DFT results

compound, symmetry, system, functional, remark, formation energy from the elements [eV/atom], experimental value
ordered PbGe₀.₅Sn₀.₅, "P3m1, trigonal", -, DFT (PBE), -, 0.22, -
Sm2NiSi4, Cmcm, -, DFT (PBE), -, -0.51, -
SrGeAs₂, "P3m1, trigonal", -, PBE+D3(BJ), -, -0.11, -
BaCaSb4O12, P-31m, -, MACE-MPA-0+D3(BJ) (machine-learned potential), -, -2.17, -
InAuO, Cmme, -, SevenNet-l3i5 (machine-learned potential), doubtful: it relaxed to a cell whose proportions differ from the given one's by over 8%, -0.31, -
HgGeSb2Te5, P3m1, -, SevenNet-0 (machine-learned potential), doubtful: it includes the strain energy of another functional's geometry, -0.12, -
TiMo₂TaTe₈, "Pmm2, orthorhombic", -, r2SCAN meta-GGA, doubtful: it includes the strain energy of another functional's geometry, -0.40, -
PbGeSSe, "R3m, rhombohedral", -, r2SCAN meta-GGA, doubtful: it includes the strain energy of another functional's geometry, -0.39, -
ordered Ge₀.₅Si₂.₅N₄, "F-43m, cubic", -, PET-OMAD-S (machine-learned potential), -, -1.03, -
RuCoNiAl₆, "P-3m1, trigonal", P-3m1 order with 33% unlike pairs, DFT (PBEsol), -, -0.33, -
Ba2CdHgO4, Pmn21, -, DFT (PBEsol), -, -1.70, -
RuIrCo, P3m1, -, DFT (PBEsol), -, 0.09, -
Bi₆SSe₄Te₄, -, 2D sheet, PET-OMat-S+D3(BJ) (machine-learned potential), -, -0.27, -
willemite-II silicon nitride, "I-43d, cubic", -, DFT (PBE), -, -0.91, "Si3N4 (β, P63): formation enthalpy -827.8 kJ/mol"
AuAg₂NiIn, "R3m, rhombohedral", -, WC, doubtful: it includes the strain energy of another functional's geometry, 0.12, -
Sr₃Hg, "Fm-3m, cubic", -, DFT (PBE), -, -0.08, -
Sr₂NbZrO₆, "P4/mmm, tetragonal", -, DFT (PBE), -, -3.22, -
PbCaSn₂O₆, "P4/mmm, tetragonal", -, DFT (PBEsol), -, -1.80, -
Ba₂PbTiO₆, "Fm-3m, cubic", -, SevenNet-l3i5+D3(BJ) (machine-learned potential), -, -2.49, -
Sn4SSe3, Pm, -, DFT-LDA, -, -0.41, -
Cs2InTlH6, Fm-3m, -, MACE-MPA-0 (machine-learned potential), -, -0.08, -
ordered Hf₀.₅Ti₀.₅O₂, "P-42₁m, tetragonal", -, DFT (PBEsol), -, -3.37, "HfTiO4 (orthorhombic alpha-PbO2 type, disordered, Pbcn): formation enthalpy -2034 kJ/mol (powder, 298 K, oxide-melt solution calorimetry with tabulated oxide enthalpies)"
La₂LuYO₆, "Pm, monoclinic", -, r2SCAN meta-GGA, doubtful: it includes the strain energy of another functional's geometry, -3.72, -
KSrHfBiO6, F-43m, -, DFT (PBE), -, -2.22, -